Calculated properties

## wurtzite MgO (space group P63mc), (11-20) surface, 8.3 Å film
HSE06 results
electron affinity χ: 2.1 eV
experiment: MgO (Fm-3m): electron affinity 1 eV

## ZnMg₂O₃ (space group P3̄m1, trigonal), (101̄0) surface, 10.4 Å thick film
PBE results
electron affinity χ: 4.0 eV

## InBi₂SbS₆ (space group Cm, monoclinic), sheet, thickness of 2 layers
PBE+D3 results
remark: doubtful
electron affinity χ: 5.4 eV

## ordered Sn₀.₂₅Ge₀.₇₅ (space group P3̄m1, trigonal), (101̄0) surface, 3.6 Å film with H-terminated surfaces
r2SCAN results
electron affinity χ: 3.5 eV

## MgCaLi₄Si₂ (space group R3m, rhombohedral), (112̄0) surface, 11.2 Å thick film
PBEsol results
electron affinity χ: 3.4 eV

## ZrCaS₃ (space group Pnma, orthorhombic), (010) surface, 3.7 Å thick film
PBEsol results
electron affinity χ: 4.1 eV

## B₂PSb (space group P3m1, trigonal), (112̄0) surface, 6.9 Å thick film
PBEsol results
electron affinity χ: 4.4 eV

## ordered Sc₀.₅In₀.₅N, (110) film, ~9 Å thick ({100} of the parent cubic lattice)
LDA results
electron affinity χ: 4.1 eV

## ordered SiAs₀.₅P₀.₅ (space group Cm, monoclinic), sheet, thickness of 2 layers
PBE+D3(BJ) results
remark: doubtful
electron affinity χ: 4.1 eV

## In2AlP3 (space group Imm2), (010) surface, 6.1 Å film
PBEsol results
electron affinity χ: 4.7 eV

## BiSbTe₃ (space group P2₁/m, monoclinic), sheet, thickness of 2 layers
LDA results
electron affinity χ: 4.7 eV

## alpha-GeSe (space group Pnma, orthorhombic), sheet, thickness 1 layer
HSE03 results
electron affinity χ: 3.3 eV
experiment: GeSe (Pnma): electron affinity 4.27 eV (ionisation energy less the band gap)

## ordered Sn₀.₂₅Si₀.₂₅Ge₀.₅ (space group Fmm2, orthorhombic), (010) surface, 9.9 Å film with H-terminated surfaces
PBEsol results
electron affinity χ: 3.9 eV

## stishovite (SiO₂), (001) surface, 5.4 Å thick film
HSE06@PBE results
electron affinity χ: 3.1 eV
experiment: SiO2 (phase not stated): electron affinity 0.9 eV

## tetragonal HfO₂, (100) surface, 5.3 Å thick film
revPBE results
electron affinity χ: 1.6 eV
experiment: HfO2 (phase not stated): electron affinity 2.5 eV

## TlI (space group Cmcm, orthorhombic), sheet, thickness of 2 layers
LDA results
electron affinity χ: 3.2 eV
experiment: TlI (Cmcm): electron affinity 3 eV (p-type)